Simulation summary

## RbHgBiBr3Cl3 [P1]
r²SCAN results
remark: without LO-TO splitting
highest phonon wavenumber at q = 0 (without LO–TO splitting): 240 cm^-1

## trigonal Pb4CGe3 [P3m1, #156]
DFT-LDA results
K0: 46 GPa

## tetragonal CuAg2Pd5 [I4/mmm, #139]
HSE12 results
volume: 15.2 Å³ per atom

## orthorhombic ZnBeSe2 [Pmc2_1, #26]
HSE results
remark: without LO-TO splitting
highest phonon wavenumber at q = 0 (without LO–TO splitting): 528 cm^-1

## tetragonal Al2CaTe4 [I422, #97]
r²SCAN results
electron effective mass m*: 0.30 m_0

## ScNbS4 [P2/c]
r2SCAN+D3(BJ)-ATM results
formation energy from the elements: -1.48 eV per atom

## delafossite CoPdO2, +1.5% uniaxial strain along [1-100], other dimensions held
GGA-PBEsol results
calculated energy band gap: 0.00 eV
measured: unstrained CoPdO2 (delafossite, R-3m): band gap = 0 eV (metallic, no gap)

## rhombohedral IrKF6 [R-3m, #166]
r²SCAN results
net magnetic moment μ: 0.25 μB/atom